Calculated properties

BaPb2Sn3O9 (P4/mmm), +1% biaxial strain in the (001) plane
functional: PBE
strain normal to the (001) plane: -0.632 %

AgLiCu2Te2 (P-3m1)
functional: PET-OMAD-S (machine-learned potential)
formation energy: -0.16 eV per atom

WMoS4 (P-6m2)
functional: r2SCAN+rVV10
remark: doubtful: two programs disagree under rev-vdW-DF2
hole mass (harmonic mean over directions): 0.706 m_e

trigonal thallium titanium fluoride Tl2TiF6 (No. 164)
functional: HSEsol
computed smallest direct gap: 5.403 eV

CdZnO2 (P-4m2)
functional: HSE06
computed smallest direct gap: 1.451 eV

orthorhombic Ni-Cu-Sn compound Ni3Cu3Sn2 (No. 25), shear strain of +1.5% between the [010] and [001] directions
functional: PBE
mean distance to the nearest neighbour: 2.608 Å
shortest distance from Cu to its first shell of neighbours: 2.536 Å
longest distance from Cu to its first shell of neighbours: 2.921 Å

hexagonal tin carbide SnC (No. 186), P = 8 GPa
functional: LDA (VWN)
computed smallest direct gap: 1.209 eV

InSbSe2Te (R3m)
functional: LDA
remark: doubtful: the gap is so narrow that the bands may be inverted
hole mass (harmonic mean over directions): 0.262 m_e

trigonal Sn4Si4C5Ge3 (No. 156), +2.25% biaxial strain parallel to (10-10)
functional: rev-vdW-DF2
lattice constant c: 27.53 Å
density: 4.982 g/cm³
mean distance to the nearest neighbour: 2.112 Å
shortest distance from Ge to its first shell of neighbours: 2.294 Å
longest distance from Ge to its first shell of neighbours: 2.765 Å
strain normal to the (10-10) plane: -0.825 %

Ni2MnIn (Fm-3m)
functional: WC
volume: 13.3 Å³ per atom
measured: volume 14.01 Å³/atom (diffraction)

monoclinic ordered In0.75Al0.25P0.5As0.5 (No. 8), +1% biaxial strain parallel to (001)
functional: PBEsol
lattice constant a: 13.88 Å
lattice constant b: 4.205 Å
lattice constant c: 7.145 Å
density: 4.723 g/cm³
mean distance to the nearest neighbour: 2.492 Å
shortest distance from In to its first shell of neighbours: 2.539 Å

trigonal ordered CuAl0.5Ga0.5O2 (No. 164), (0001) biaxial strain, ε∥ = -3%, ε⊥ = 0
functional: PBE
computed smallest direct gap: 2.208 eV

GeSi5C5Sn (P3m1)
functional: PET-OMat-S (machine-learned potential)
volume: 12.8 Å³ per atom

trigonal In3PAsSb (No. 156)
functional: PBEsol
computed band gap: 0.00 eV

trigonal scandium lutetium titanium oxide ScLuTi2O6 (No. 164)
functional: r2SCAN
density of states within about 0.2 eV of the Fermi level: 0.456 states/eV per atom
spin polarisation near the Fermi level: 57.43 %
largest spin moment on one atom: 0.261 μB

SnIn (Fd-3m)
functional: PBE
remark: doubtful: it includes the strain energy of another functional's geometry
formation energy: 0.05 eV per atom

hexagonal Pd3Ru3GeSi2 (No. 174)
functional: PBE
magnetic moment: 0.11 μB per atom

scheelite-type HfGeO4
functional: HSE06@PBE
computed smallest direct gap: 6.358 eV

tetragonal Pt-Pb compound PtPb2 (No. 140)
functional: PBE
density of states within about 0.2 eV of the Fermi level: 0.539 states/eV per atom

hexagonal molybdenum carbide MoC (No. 194)
functional: PBEsol
density: 8.976 g/cm³
mean distance to the nearest neighbour: 2.160 Å
lattice constant a: 2.927 Å
lattice constant c: 5.384 Å
mean distance from the C site to its 6 nearest neighbours: 2.160 Å
measured: MoC (hexagonal): density 8.8 g/cm³ (theoretical density, approximate)

Mo4SeS7 (Cm), +2.25% biaxial strain in the (001) plane, other dimensions held
functional: PBE+D3(BJ)
hole mass (harmonic mean over directions): 0.760 m_e
energy relative to the unstrained cell: 7.379 meV/atom
mean in-plane stress, positive in tension: 3.047 GPa

MnFeGa4O8 (F-43m)
functional: r2SCAN
remark: not the ground state
magnetic moment: 0.65 μB per atom

tetragonal manganese ruthenium platinum nitride Mn6RuPtN2 (No. 123)
functional: PBE
remark: doubtful
volume: 11.7 Å³ per atom

tetragonal Mn-Co-Ni compound MnCoNi6 (No. 123), +4.5% biaxial strain parallel to (001)
functional: MACE-MPA-0 (machine-learned potential)
energy relative to the unstrained cell: 30.44 meV/atom
mean in-plane stress, positive in tension: 8.242 GPa